Calculated properties

AuAl2S3I (Cm) was studied in LDA, where its average electron effective mass equals 0.20 m0.

Within HSE06+D3, C20H18 (C2) (+2.4% biaxial strain in the (001) plane) is found to have a longest C bond length in the first coordination shell of 1.506 Å and a perpendicular strain ε⊥ along the (001) normal of -3.504 %.

burnt lime (No. 221) (at a pressure of 6 GPa) was studied in rSCAN, where its average electron effective mass equals 0.59 m0. Measurements on CaO (phase not stated) at ambient pressure find an electron mass of 0.68 m_e (700 to 800 K, polaron, Hall mobility).

potassium trifluorocobaltate(II) (No. 123) (ε_[001] = +1.5%, uniaxial) was studied in HSE06, where its largest local magnetic moment (spin contribution) equals 2.777 Bohr magnetons. Measurements on unstrained KCoF3 (P4/mmm) find an ordered moment of 3.33 μB (powder, for Co, neutron diffraction).

Pd9NiAg2 (No. 123) (ε_biax = -3% in the (001) plane, all other strains zero) was studied in PBEsol+SOC (remark: doubtful: the k-mesh, or the interpolation on it, may be too coarse), where its largest local magnetic moment (spin contribution) equals 0.703 Bohr magnetons.

ordered CdS0.25Se0.5Te0.25 (No. 115) was studied in HSE06, where its calculated energy band gap equals 1.4 eV.

Within PBEsol, In2GaPSb2 (I-4m2) is found to have a volume of 29 Å³/atom.

UPt2In (No. 139) was studied in PBEsol+SOC, where its net spin moment equals 0.0 Bohr magnetons per atom.

TaRh6Au2 (No. 71) was studied in PBEsol, where its ΔHf equals -0.2 eV/atom.

copper cyanide (No. 183) (ε_biax = +1.2% in the (11-20) plane) was studied in PET-OMat-S+D3(BJ) (machine-learned potential), where its volume equals 15 Å³/atom.

Sc2InS (No. 166) was studied in LDA, where its volume equals 20 Å³/atom.

Mg3Y3Au2Cu (No. 189) (ε_biax = +2.4% in the (11-20) plane) was studied in PET-OMat-S (machine-learned potential), where its volume equals 23 Å³/atom.

Pd3InSn2 (P-6m2) (at 3 GPa) was studied in r2SCAN, where its a-axis length equals 5.574 Å, its c-axis length equals 4.459 Å, its volumetric mass density equals 9.292 g/cm³, its average nearest-neighbour interatomic distance equals 2.755 Å, its minimum first-shell coordination distance d_min of Sn equals 2.747 Å and its longest Sn bond length in the first coordination shell equals 2.787 Å.

Y2AuCu (No. 26) was studied in PET-MAD-S 1.6 (machine-learned potential), where its shear modulus (VRH average) equals 27.68 GPa, its E_Hill equals 73.94 GPa, its polycrystalline Poisson's ratio ν (Hill average) equals 0.336, its polycrystalline P-wave velocity equals 3.746 km s⁻¹, its S-wave velocity of the polycrystalline material equals 1.863 km s⁻¹ and its Debye temperature (elastic) equals 219.4 K.

Within PBEsol, Ta3Nb5N8 (P3m1) is found to have a volume of 11 Å³/atom.

ScPt5Sb (No. 123) was studied in MACE-MPA-0 (machine-learned potential), where its lowest zone-centre optic mode frequency (negative when imaginary) equals 76.13 cm⁻¹.

Al4SiC4 (No. 186) was studied in r2SCAN, where its calculated energy band gap equals 1.5 eV. In experiments on it, the band gap is 2.5 eV (hexagonal wurtzite-type Al4SiC4, phase modulated spectroscopic ellipsometry).

Within HSE06, In6S7 (P21/m) (-0.75% biaxial strain in the (010) plane) is found to have a calculated minimum vertical band gap of 0.747 eV. In the lab, unstrained In6S7 (P21/m) shows a band gap of 0.64 eV (single crystal, electrical conductivity and Hall coefficient against temperature).

Within PBEsol, Pt3Rh3Al2 (Pmmm) is found to have a density of states within about 0.2 eV of the Fermi energy of 0.715 states/eV per atom.

lead metastannate (No. 12) (ε_biax = -1.5% in the (001) plane) was studied in r2SCAN+rVV10, where its longest Sn bond length in the first coordination shell equals 2.153 Å and its perpendicular strain ε⊥ along the (001) normal equals 1.149 %.

KAgC2N2 (R-3m) was studied in HSE06, where its c-axis length equals 27.87 Å, its volumetric mass density equals 2.170 g/cm³ and its average nearest-neighbour interatomic distance equals 1.598 Å. Experimentally, KAgC2N2 (P-31c) has a density of 2.36 g/cm³ (298 K).

Mo2Co5Ru (No. 38) was studied in SevenNet-l3i5 (machine-learned potential), where its lowest zone-centre optic mode frequency (negative when imaginary) equals 76.42 cm⁻¹.

Sr4GaSi3 (No. 25) was studied in LDA, where its density of states within about 0.2 eV of the Fermi energy equals 0.368 states/eV per atom.

Within PBEsol, Zr3NiLiCuAl3 (No. 190) is found to have a density of states within about 0.4 eV of the Fermi energy of 0.640 states/eV per atom.

FeCo4Ga3 (No. 166) (ε_biax = -1% in the (0001) plane) was studied in MACE-MPA-0 (machine-learned potential), where its E_strain equals 3.056 meV per atom and its mean in-plane normal stress in the tension-positive convention equals -4.186 GPa.

Si2C3 (C2/m) (+1% uniaxial strain along [100]) was studied in HSE06, where its calculated energy band gap equals 2.0 eV.

Within SCAN, AuAsSe (No. 11) is found to have a density of states within about 0.2 eV of the Fermi energy of 0.418 states/eV per atom.

Within r2SCAN, BaBi2PdO5 (No. 127) is found to have a volume of 15 Å³/atom.

YTi2Ir2 (No. 139) was studied in r2SCAN, where its ΔHf equals -0.9 eV/atom.

BiPSe3 (No. 11) was studied in AM05, where its volume equals 26 Å³/atom.

In3Sb2As (No. 139) (ε_[110] = +0.8%, uniaxial) was studied in PET-OMat-S (machine-learned potential), where its E_strain equals 0.491 meV per atom and its uniaxial stress (+ tensile, − compressive) equals 0.716 GPa.

Within WC, SrCa4Mg (No. 123) is found to have a lowest zone-centre optic mode frequency (negative when imaginary) of 67.48 cm⁻¹.